DFT-r2SCAN run on ordered CoGe0.25Si0.75 [R3], -0.75% biaxial strain in the (0001) plane finished: calculated band-gap energy = 0.00 eV
DFT-HSE06 run on YSc2InN4 [Pmm2], -2% biaxial strain in the (001) plane finished: calculated band-gap energy = 1.69 eV
DFT-PBE run on VNbN2 [P-6m2], +3% biaxial strain in the (11-20) plane, other dimensions held finished: calculated band-gap energy = 0.00 eV
DFT-HSE06 run on H-LaBO3 [P2_1/m], -1% uniaxial strain along [001] finished: calculated band-gap energy = 6.23 eV
HSEsol run on Al5BN6 [P3m1] finished: calculated band-gap energy = 5.53 eV
PBEsol0 run on CdZnSe2 [P3m1] finished: calculated band-gap energy = 2.05 eV; vs observed: CdZnSe2 (alloy, F-43m): band gap = 2.1 eV (experimental value quoted from Adachi's 2009 compilation)
DFT-PBE run on ScGa2AlO6 [R3] finished: calculated band-gap energy = 4.19 eV
HSE06@PBE run on GeS, 2D slab, on the lattice of SnS finished: calculated band-gap energy = 2.17 eV
DFT-PBEsol run on chalcopyrite ZnSiAs2, -2% biaxial strain in the (100) plane finished: calculated band-gap energy = 0.84 eV; vs observed: unstrained ZnSiAs2 (chalcopyrite, I-42d): band gap = 1.7 eV (298 K)
HSE06@PBE run on ordered W0.75Mo0.25Se1.5Te0.5 [Pmm2], -1% uniaxial strain along [001] finished: calculated band-gap energy = 1.16 eV
PBE0@PBE run on Sn2Ge3S2Te3 [Cm] finished: calculated band-gap energy = 1.32 eV
HSE06@PBE run on double perovskite Ba2MgWO6 [Fm-3m], -0.8% biaxial strain in the (001) plane finished: calculated band-gap energy = 4.64 eV
GLLB-SC run on wurtzite ZnSe [P63mc], -3% biaxial strain in the (0001) plane finished: calculated band-gap energy = 2.12 eV; vs observed: unstrained ZnSe (wurtzite, P63mc): band gap = 2.83 eV (300 K, direct)
HSEsol run on Li2CrO4 [Cmcm] finished: calculated band-gap energy = 3.70 eV
HSE06@PBE run on Hf2Si3C5 [P3m1], +1% biaxial strain in the (11-20) plane finished: calculated band-gap energy = 1.93 eV
PW91 run on MnTe [Fm-3m], no spin finished: calculated band-gap energy = 0.00 eV; vs observed: MnTe (NiAs type, P63/mmc): band gap = 1.27 eV
DFT (LDA) run on α-AgF2 [Pbca], -3% uniaxial strain along [100], other dimensions held finished: calculated band-gap energy = 0.00 eV; vs observed: unstrained AgF2 (alpha-AgF2, Pbca): band gap = 2.2 eV (ceramic, spectroscopic ellipsometry)
HSE06@PBE run on forsterite (Mg2SiO4) [Pnma] finished: calculated band-gap energy = 6.64 eV; vs observed: band gap = 8.7 eV (forsterite, 300 K, normal-incidence specular reflectance)
DFT-PBE run on BaSrSi4 [I-4m2], +0.75% biaxial strain in the (001) plane finished: calculated band-gap energy = 0.00 eV
DFT-HSE06 run on KYTi2O6 [Amm2] finished: calculated band-gap energy = 3.79 eV
PBEsol+U run on CrF3 [R-3c], +3.6% biaxial strain in the (0001) plane finished: calculated band-gap energy = 2.63 eV
LAK run on ordered Ge0.3Si0.7 [Cm], +2.4% uniaxial strain along [100] finished: calculated band-gap energy = 0.92 eV; vs observed: Ge0.3Si0.7 (alloy, amorphous): optical gap = 1.5 eV (film, hydrogenated (a-SiGe:H), Tauc plot)
HSE06@PBE run on ordered Ge0.5Si2.5N4 [Pm] finished: calculated band-gap energy = 5.44 eV
HSE06@PBE run on ordered Al0.75Ga0.25N [Pm-3m], at 3 GPa finished: calculated band-gap energy = 3.27 eV; vs observed: Al0.75Ga0.25N (alloy, wurtzite, P63mc): band gap = 5.25 eV (film, 300 K, deep-UV photoluminescence)